First-principles data

[PBE] Na2NiO2 (Cmc2_1, no. 36) (remark: doubtful): mean electronic relative permittivity = 4.639, long-wavelength refractive index (mean over directions) = 2.154
[PBE] GaAl2BSb4 (P3m1, no. 156): volume = 27 Å³ per atom
[LDA] ordered GaP0.75Sb0.25 (Amm2, no. 38), cell parameters taken from Ga4P3As: lowest optical phonon at the zone centre (negative if imaginary) = 18.57 cm⁻¹
[EAM (force field)] WMo5 (P4/mmm), -0.8% uniaxial strain along [001]: energy relative to the unstrained cell = 1.198 meV/atom, uniaxial stress, positive in tension = -3.033 GPa
[PBE+D3(BJ)] Ti2Pt2SSe7 (P3m1), +3.6% shear strain between [1-100] and [11-20]: mean distance to the nearest neighbour = 2.504 Å, shortest distance from S to its first shell of neighbours = 2.439 Å, longest distance from S to its first shell of neighbours = 2.466 Å
[HSE06@PBE] ordered RbCl0.5I0.5 (R-3m, no. 166): computed band gap = 5.0 eV
[PW91] CaSrSn2O6 (P4/mmm, no. 123), external pressure of 6 GPa (remark: doubtful): hole mass (harmonic mean over directions) = 1.032 m_e
[PBEsol] Cd3CuSn2O8 (Pm, no. 6): volume = 12 Å³ per atom
[PBE] BiCuSeO (P4/nmm, no. 129), external pressure of 4 GPa (remark: without LO-TO splitting): top optical phonon = 419 cm⁻¹
[rev-vdW-DF2] WReS4 (P-6m2, no. 187): energy of formation = -0.7 eV per atom
[PET-MAD-S 1.6 (machine-learned potential)] ordered Cd0.25Mg0.75S (P3m1, no. 156): energy of formation = -1.5 eV per atom
[SevenNet-l3i5 (machine-learned potential)] InAlPAs (R3m), -0.5% biaxial strain in the (0001) plane: energy relative to the unstrained cell = 0.485 meV/atom, mean in-plane stress, positive in tension = -0.633 GPa
[PBEsol] Nb2TiVO8 (C2/m, no. 12), under +3% shear between [010] and [001]: density of states within about 0.4 eV of the Fermi level = 0.462 states/eV per atom, spin polarisation near the Fermi level = 52.93 %, largest spin moment on one atom = 1.597 μB, energy relative to the unstrained cell = 3.035 meV/atom, shear stress = 2.978 GPa
[GFN1-xTB (tight binding)] SnSi5C6 (Pm, no. 6): bulk modulus = 197 GPa
[HSE06] InGaSb2 (P3m1), -2% biaxial strain in the (10-10) plane (remark: doubtful: the step to a band edge, which was taken from another method's bands, may not hold here): computed band gap = 0.0 eV [experimental value: unstrained Ga0.5In0.5Sb (alloy, F-43m): band gap = 0.34 eV]
[PBE] Cd2WMoO8 (P2, no. 3), -1.2% strain applied along the [001] axis: energy relative to the unstrained cell = 0.818 meV/atom, uniaxial stress, positive in tension = -1.651 GPa
[PBE] cubic SrF2 (Fm-3m): lowest optical phonon at the zone centre (negative if imaginary) = 196.4 cm⁻¹, mean electronic relative permittivity = 2.217, long-wavelength refractive index (mean over directions) = 1.489, birefringence (extraordinary less ordinary index) = 0.000 [experimental value: electronic permittivity = 2.07 (on a single crystal), refractive index = 1.459 (at 300 nm)]
[GFN1-xTB (tight binding)] WMo2S4Se2 (Cm, no. 8): computed smallest direct gap = 1.904 eV
[HSE06@PBE] WSeTe, sheet, +1% uniaxial strain along a shortest lattice vector, other dimensions held: ionization potential = 5.0 eV
[r2SCAN] Na2YAuF6 (Fm-3m, no. 225): computed smallest direct gap = 1.422 eV
[PBE] FePd (R-3m), -3% biaxial strain in the (10-10) plane: density of states within about 0.2 eV of the Fermi level = 0.948 states/eV per atom, mean Fermi velocity = 3.624 10⁵ m/s, spin polarisation near the Fermi level = -72.00 %, largest spin moment on one atom = 2.978 μB, energy relative to the unstrained cell = 23.02 meV/atom, mean in-plane stress, positive in tension = -9.004 GPa [experimental value: unstrained FePd (P4/mmm): ordered moment = 2.9 μB (for Fe, neutron diffraction)]
[PBEsol] Ga4PAsSb2 (P3m1, no. 156): energy of formation = -0.2 eV per atom
[HSE06] Sc5AlN6 (C2/m, no. 12): computed smallest direct gap = 1.443 eV
[PBEsol] B2 RuGa: elastic constant C44 = 124.7 GPa, Drude plasma energy (mean over directions) = 7.542 eV, resistivity times mean free path, ρλ (mean over directions) = 5.688 10⁻¹⁶ Ω m², Poisson's ratio (Hill average) = 0.304, longitudinal speed of sound in a polycrystal = 5.870 km/s, transverse speed of sound in a polycrystal = 3.117 km/s
[r2SCAN] α-GeTe (R3m): volume = 28 Å³ per atom [experimental value: GeTe (Fm-3m): volume = 26.81 Å³/atom (diffraction)]
[PBEsol] wurtzite InSb (P6_3mc, no. 186): density = 5.674 g/cm³, mean distance to the nearest neighbour = 2.820 Å, lattice constant a = 4.597 Å, lattice constant c = 7.565 Å, shortest distance from In to another atom = 2.820 Å [experimental value: InSb (F-43m): density = 5.78 g/cm³ (300 K); InSb (P63mc): a = 4.571, c = 7.522 Å (nanostructure, X-ray diffraction)]
[SevenNet-0 (machine-learned potential)] WN (P6_3/mmc, no. 194): volume = 10 Å³ per atom [experimental value: WN (P-6m2): volume = 10.23 Å³/atom (diffraction)]
[PBEsol] Ti2TaAlC2 (P6_3/mmc, no. 194): density of states within about 0.4 eV of the Fermi level = 0.346 states/eV per atom
[PET-OMat-S+D3(BJ) (machine-learned potential)] Pb2CaI6 (P3m1), +1.5% biaxial strain in the (0001) plane: energy relative to the unstrained cell = 1.565 meV/atom, mean in-plane stress, positive in tension = 0.401 GPa
[PBEsol] CsNbO3 (Amm2, no. 38): static permittivity = 8
[PBE+U] Ag2MnTiF8 (I-4, no. 82): net moment = 0.4 μB per atom
[TPSS] NbMoN2 (P-3m1), -3% uniaxial strain along [0001]: density of states within about 0.2 eV of the Fermi level = 0.379 states/eV per atom